crystal  symmetry  case  functional  remark  result  lab value
CsInHf2O6  P-1  -  r²SCAN+rVV10  -  crystal density 6.92 g/cm^3; E$_{hull}$ (compound itself excluded from the hull) 42 meV/atom; atomization energy per atom 6.39 eV atom⁻¹  -
aluminum-doped 4H-SiC with a doping concentration of 10^20 cm⁻³, grown at 2200 °C and anion share 1  -  -  HSE06 defect energies in mass action  -  log₁₀ of the free-hole density n$_{h}$ in cm⁻³ 18.92; log10(compensating charge concentration [cm^-3]) 16.71; dopant supersaturation -0.280 eV  -
Ti5Ta2C2N6  P-1  interstitial He  r2SCAN  -  interstitial helium binding energy -0.99 eV; lattice volume expansion due to a single helium interstitial 1.9 Å3; change in total cell magnetisation on addition of one helium atom 0.00 Bohr magnetons  -
cation-first MgZnSeTe/Ga$_{3}$InPAs$_{3}$ interface with Ga$_{3}$InPAs$_{3}$ under +0% strain  -  -  Ours   (PBE)  positive if it keeps its carrier in the second material  ΔE$_{v}$ 0.766 eV; ΔE$_{c}$ 0.0665 eV  -
GaAs grown at 500 °C with anion share 0.8, incorporating 50% GaSb and 10^20.3 cadmium atoms per cm³  -  -  Ours   (r²SCAN)  -  log₁₀ of the free-hole density n$_{h}$ in cm⁻³ 20.30; log₁₀ of the solubility C$_{sol}$ in cm⁻³ 19.71; dopant supersaturation 0.251 eV  -
La2Tl  I4/mmm  -  PBE  -  volume per atom 31.8 Å^3/atom  -
potassium hexafluoroplatinate(IV)  Pnnm  -  r²SCAN+rVV10  -  volume per atom 14.2 Å^3/atom  K2PtF6 (P-3m1): volume 14.81 Å³/atom (diffraction)
O in Al12Ga36N48 at +1.5% strain  -  -  VASP (PBEsol, Makov-Payne)  -  depth of the (+/−) level -0.790 eV; Franck-Condon ionization energy 0.442 eV  -
Na$_{3}$PtAu$_{11}$Pb$_{3}$ (01$\bar{1}$1) surface  P3m1  -  r2SCAN  -  specific surface energy 0.62 J m-2  -
Lu$_{2}$ScB$_{3}$O$_{9}$  C2/c  -  r2SCAN  -  crystal density 6.25 g/cm^3; atomization energy per atom 7.09 eV atom⁻¹  -
phosphorus oxynitride (001) surface  I2$_{1}$2$_{1}$2$_{1}$  -  r2SCAN  -  specific surface energy 1.42 J m-2  -
CsIrGe  Cmcm  -  r2SCAN  -  crystal density 5.86 g/cm^3; E$_{hull}$ (compound itself excluded from the hull) -116 meV/atom; atomization energy per atom 4.23 eV atom⁻¹; DOS at E$_{F}$ 0.30 per eV per atom  -
MgZnO$_{2}$  I4$_{1}$/amd  -  r2SCAN  -  r2SCAN electronic dielectric constant 3.81  -
NiAs-type titanium(II) sulfide (10$\bar{1}$1) surface  -  -  PBE  -  workfunction 2.85 eV  -
HfGeO4  I41/a  -  HSE06  -  theoretical band gap E$_{g}$ 6.18 eV  -
Ru$_{2}$Rh$_{2}$Ga$_{3}$Sn$_{2}$  Cmmm  -  r2SCAN  -  magnetic moment 0.00 μB/atom  -